Simulation summary

DFT (r2SCAN) run on Pa₃P₄ in I4̄3d, no. 220, substitutional arsenic impurity at the phosphorus site, site fraction 1/16 finished: a-axis length = 8.309 Å, average distance from the dopant site to its 9 nearest neighbors = 2.988 Å, volumetric strain based on volume per atom = 0.608 %
DFT (r2SCAN) run on HfTi2Ni2Si3 in Pm finished: a-axis length = 4.683 Å, lattice constant b = 3.699 Å, cell parameter along the c axis = 6.725 Å
DFT (PBEsol) run on Ga₅InP₆ in Pmm2, no. 25 finished: a-axis length = 3.891 Å, lattice constant b = 11.70 Å, cell parameter along the c axis = 5.502 Å
DFT (r2SCAN) run on Ti₂Te₃ in C2/m, no. 12 finished: a-axis length = 14.46 Å, lattice constant b = 3.954 Å, cell parameter along the c axis = 10.47 Å, ρ = 6.243 g/cm³, average nearest-neighbor distance ⟨dNN⟩ = 2.749 Å, interaxial angle β in the conventional cell = 121.7 °
r²SCAN+D3(BJ) run on SnPtSe4 in C2/m, As substituting for Se (next to 2 Pt and 1 Sn), 1 in 24 finished: a-axis length = 11.62 Å, lattice constant b = 3.791 Å, cell parameter along the c axis = 6.526 Å, average distance from the dopant site to its 3 nearest neighbors = 2.550 Å, volumetric strain based on volume per atom = -0.867 %
DFT (r2SCAN) run on AlNiGe in F4̄3m, no. 216 finished: a-axis length = 5.590 Å, ρ = 6.019 g/cm³, average nearest-neighbor distance ⟨dNN⟩ = 2.421 Å, separation of the closest pair of atoms = 2.421 Å
DFT (r2SCAN) run on Hf3RuCu2 in P4/mmm finished: a-axis length = 3.224 Å, cell parameter along the c axis = 9.640 Å
r²SCAN+D3(BJ) run on Sr₂TeI₂ in P3̄m1, no. 164, substitutional antimony impurity at the tellurium site, site fraction 1/7 finished: a-axis length = 4.725 Å, cell parameter along the c axis = 10.92 Å, average distance from the dopant site to its 6 nearest neighbors = 3.372 Å, volumetric strain based on volume per atom = 0.107 %
DFT (r2SCAN) run on ZrGe in C2/c, no. 15 finished: a-axis length = 3.825 Å, lattice constant b = 10.14 Å, cell parameter along the c axis = 3.867 Å, ρ = 7.253 g/cm³, average nearest-neighbor distance ⟨dNN⟩ = 2.684 Å, average distance from Ge to its 9 nearest neighbors = 2.794 Å
r²SCAN+D3(BJ) run on Sn₄TaSe₁₀ in P3̄m1, no. 164, substitutional arsenic impurity at the selenium site (site 2 of 5), site fraction 1/30 finished: a-axis length = 3.753 Å, cell parameter along the c axis = 31.22 Å, average distance from the dopant site to its 3 nearest neighbors = 2.691 Å, volumetric strain based on volume per atom = -0.216 %
DFT (r2SCAN) run on CoFe₅Ge₆ in P2/m, no. 10 (remark: doubtful) finished: a-axis length = 5.022 Å, lattice constant b = 4.038 Å, cell parameter along the c axis = 8.469 Å
DFT (r2SCAN) run on Mg2ScZn in P4mm finished: a-axis length = 3.166 Å, cell parameter along the c axis = 8.132 Å, ρ = 3.237 g/cm³, average nearest-neighbor distance ⟨dNN⟩ = 2.922 Å, separation of the closest pair of atoms = 2.832 Å
DFT (r2SCAN) run on ScTe in Fm3̄m, no. 225 finished: a-axis length = 5.893 Å, ρ = 5.601 g/cm³, average nearest-neighbor distance ⟨dNN⟩ = 2.946 Å, average distance from Te to its 6 nearest neighbors = 2.946 Å; vs experiment: ScTe (hexagonal, P63/mmc): density = 5.65 g/cm³ (298 K)
DFT (r2SCAN) run on famatinite (Cu₃SbS₄), substitutional lithium impurity at the antimony site, site fraction 1/4 finished: a-axis length = 5.326 Å, cell parameter along the c axis = 10.73 Å, average distance from the dopant site to its 4 nearest neighbors = 2.383 Å, volumetric strain based on volume per atom = -1.775 %
DFT (r2SCAN) run on ScYCSe in P3̄m1, no. 164, substitutional silicon impurity at the carbon site (next to 6 Sc), site fraction 1/8 finished: a-axis length = 3.695 Å, cell parameter along the c axis = 12.84 Å, average distance from the dopant site to its 6 nearest neighbors = 2.604 Å, volumetric strain based on volume per atom = 3.233 %
hybrid DFT (HSE06) run on MnBa₂B₂O₆ in C2/m, no. 12 (remark: not the ground state) finished: a-axis length = 9.511 Å, lattice constant b = 5.324 Å, cell parameter along the c axis = 6.460 Å, ρ = 5.162 g/cm³, average nearest-neighbor distance ⟨dNN⟩ = 1.699 Å, interaxial angle β in the conventional cell = 118.4 °
DFT (r2SCAN) run on BiSnIn in F4̄3m, no. 216, substitutional magnesium impurity at the indium site, site fraction 1/8 finished: a-axis length = 7.382 Å, average distance from the dopant site to its 4 nearest neighbors = 3.191 Å, volumetric strain based on volume per atom = -1.070 %
DFT (PBEsol) run on Au₃V in P4/nmm, no. 129 finished: a-axis length = 3.107 Å, cell parameter along the c axis = 13.34 Å, ρ = 16.55 g/cm³, average nearest-neighbor distance ⟨dNN⟩ = 2.717 Å, separation of the closest pair of atoms = 2.500 Å
DFT (r2SCAN) run on L12 Ni3Sn in Pm-3m finished: a-axis length = 3.691 Å, ρ = 9.731 g/cm³, average nearest-neighbor distance ⟨dNN⟩ = 2.610 Å, separation of the closest pair of atoms = 2.610 Å; vs experiment: a = 3.735 Å (diffraction)
r²SCAN+D3(BJ) run on As₈Se₃ in R3̄m, no. 166, substitutional phosphorus impurity at the selenium site (6-fold site), site fraction 1/12 finished: a-axis length = 3.734 Å, cell parameter along the c axis = 61.21 Å, average distance from the dopant site to its 6 nearest neighbors = 2.758 Å, volumetric strain based on volume per atom = -0.188 %
DFT (r2SCAN) run on In₃Sc₂YN₆ in Pmmm, no. 47, substitutional sulfur impurity at the nitrogen site (next to 4 In and 2 Sc), site fraction 1/24 finished: a-axis length = 3.303 Å, lattice constant b = 4.734 Å, cell parameter along the c axis = 9.921 Å, average distance from the dopant site to its 6 nearest neighbors = 2.530 Å, volumetric strain based on volume per atom = 2.695 %
DFT (r2SCAN) run on GaTi₈C₄ in I4/m, no. 87, substitutional zirconium impurity at the titanium site (site 2 of 2), 6.25% Zr doping finished: a-axis length = 10.61 Å, cell parameter along the c axis = 3.125 Å, average distance from the dopant site to its 3 nearest neighbors = 2.260 Å, volumetric strain based on volume per atom = 1.581 %
DFT (r2SCAN) run on body-centered cubic Ag finished: a-axis length = 3.270 Å, ρ = 10.24 g/cm³, average nearest-neighbor distance ⟨dNN⟩ = 2.832 Å, average distance from Ag to its 8 nearest neighbors = 2.832 Å; vs experiment: Ag (Fm-3m): density = 10.5 g/cm³ (pure)
hybrid DFT (HSE06) run on Pb3SnSe2Te2 in Cm finished: a-axis length = 14.83 Å, lattice constant b = 4.455 Å, cell parameter along the c axis = 7.743 Å, ρ = 7.596 g/cm³, average nearest-neighbor distance ⟨dNN⟩ = 3.020 Å, interaxial angle β in the conventional cell = 99.56 °
hybrid DFT (HSE06) run on SnSrS₂ in Cm, no. 8 finished: a-axis length = 5.998 Å, lattice constant b = 5.948 Å, cell parameter along the c axis = 6.007 Å, ρ = 4.192 g/cm³, average nearest-neighbor distance ⟨dNN⟩ = 2.719 Å, average distance from S to its 6 nearest neighbors = 3.003 Å
hybrid DFT (HSE06) run on Ag₂BaF₈ in I422, no. 97, substitutional zinc impurity at the silver site, site fraction 1/6 finished: a-axis length = 5.810 Å, cell parameter along the c axis = 11.96 Å, average distance from the dopant site to its 4 nearest neighbors = 1.817 Å, volumetric strain based on volume per atom = -0.641 %
DFT (PBEsol) run on Ir₃Fe in P4/mmm, no. 123, substitutional beryllium impurity at the iron site, site fraction 1/8 finished: a-axis length = 3.763 Å, cell parameter along the c axis = 3.759 Å, average distance from the dopant site to its 12 nearest neighbors = 2.659 Å, volumetric strain based on volume per atom = -0.412 %
DFT (r2SCAN) run on Mo₂AgLaO₈ in I4̄, no. 82 finished: a-axis length = 5.372 Å, cell parameter along the c axis = 11.57 Å, ρ = 5.639 g/cm³, average nearest-neighbor distance ⟨dNN⟩ = 1.902 Å, average distance from Mo to its 4 nearest neighbors = 1.781 Å
DFT (r2SCAN) run on Nb5Te4 in I4/m, Na substituting for Nb (12-fold site), 1 in 15 finished: a-axis length = 10.36 Å, cell parameter along the c axis = 3.725 Å, average distance from the dopant site to its 12 nearest neighbors = 3.081 Å, volumetric strain based on volume per atom = 0.065 %
DFT (r2SCAN) run on Nb4AsP3 in Cm, Si substituting for As (site 2 of 2), 1 in 4 finished: a-axis length = 15.29 Å, lattice constant b = 3.381 Å, cell parameter along the c axis = 11.98 Å, average distance from the dopant site to its 6 nearest neighbors = 2.586 Å, volumetric strain based on volume per atom = -0.246 %
r²SCAN+rVV10 run on NbOI₃ in C2, no. 5, substitutional bromine impurity at the iodine site (site 3 of 3), 5.56% Br doping finished: a-axis length = 14.51 Å, lattice constant b = 3.928 Å, cell parameter along the c axis = 12.54 Å, mean distance between the dopant and the closest atom = 2.458 Å, volumetric strain based on volume per atom = -0.700 %
hybrid DFT (HSE06) run on Ca2Ni3O8 in C2/m finished: a-axis length = 10.90 Å, lattice constant b = 5.703 Å, cell parameter along the c axis = 4.854 Å, ρ = 4.480 g/cm³, average nearest-neighbor distance ⟨dNN⟩ = 1.901 Å, interaxial angle β in the conventional cell = 109.3 °